Calculations on Li2AuSn intermetallic (F-43m, #216) (P = 3 GPa) with PBEsol yield a mean atomic volume of 16.1 Å³ per atom. In experiments on Li2AuSn (F-43m) at ambient pressure, the volume is 16.68 Å³/atom (diffraction).

With PET-OMat-S (machine-learned potential), we obtain for RuSbAs (Pmn2_1, #31) ((010) plane strained biaxially by +1%) a strain energy of 2.677 meV per atom and a mean in-plane stress (negative in compression) of 2.153 GPa.